Simulation summary

compound & symmetry & system & experiment & method & remark & result \\
\hline
NiAs-type RhBi & P6$_{3}$/mmc, #194 & (10-10) face, 3.6 Å thick film & - & GGA-PBE & - & work function 4.5 eV \\
ZrSn3Te8 & R-3m & As substituting for Te (next to 3 Sn), 12.5% As & - & r²SCAN & - & density of states within about 0.4 eV of the Fermi level 0.521 states/eV per atom \\
Pb$_{4}$HfTiSn$_{2}$O$_{12}$ & I4mm, #107 & - & - & HSEsol & - & computed band gap 3.4 eV \\
ThRhSi$_{3}$ & I4mm, #107 & (100) face, 4.2 Å thick film & - & r²SCAN & - & work function 4.4 eV \\
Cd$_{5}$S$_{2}$Se$_{2}$Te & I-4m2, #119 & - & - & Stillinger-Weber (force field) & - & volume 28 Å³ per atom \\
Zn$_{2}$Ge$_{2}$As$_{3}$P & C2, #5 & - & - & GGA-PBE & - & formation energy -0.2 eV per atom \\
Mg5S3Se2 & R3m & (11-20) surface, 4.1 Å film & - & PBE+D3(BJ) & doubtful: it includes the strain energy of another functional's geometry & surface energy 0.6 J/m² \\
ordered Hf$_{0.5}$Zr$_{0.5}$C & R-3m, #166 & oxygen dopant on a carbon site, 1/14 substitution & - & GGA-PBEsol & - & lattice constant a 3.275 Å; lattice constant c 16.06 Å; mean distance from the doped site to its 6 nearest neighbours 2.362 Å; change in volume per atom -0.286 % \\
Ni2CuAl & Pmm2 & - & - & GGA-PBEsol & - & lowest optical phonon at the zone centre (negative if imaginary) 140.4 cm⁻¹ \\
L12 YIn$_{3}$ & - & - & volume 24.33 Å³/atom (diffraction) & r²SCAN & - & volume 25 Å³ per atom \\
CdSn5O6 & Pmm2 & - & - & PBE+D3(BJ) & doubtful & density of states within about 0.4 eV of the Fermi level 0.126 states/eV per atom \\
W$_{2}$MoTiGe$_{8}$ & Pm & - & - & PBE+rVV10L & doubtful: it includes the strain energy of another functional's geometry & energy of mixing from TiMo3Ge8 and TiW3Ge8 in the Pm structure -0.683 meV/atom \\
TiMoSi$_{4}$ & F222, #22 & (110) face, 8.0 Å thick film & - & LDA & - & density of states within about 0.2 eV of the Fermi level 0.517 states/eV per atom \\
wurtzite ZnS & P63mc & (11-20) surface, 9.5 Å film & bulk ZnS (2H, P63mc): band gap 3.91 eV (2 K, gap at Gamma) & GGA-PBEsol & - & computed smallest direct gap 2.625 eV \\
WS$_{2}$ & P6$_{3}$/mmc, #194 & nanosheet, 1 monolayer & - & GGA-PBE & doubtful: it includes the strain energy of another functional's geometry & formation energy -0.9 eV per atom \\
In$_{5}$GaN$_{6}$ & P3m1, #156 & neutral nitrogen vacancy (site 3 of 6), 36-atom simulation cell, with respect to the elemental phases & - & MACE-MPA-0 (machine-learned potential) & - & formation energy 1.1 eV \\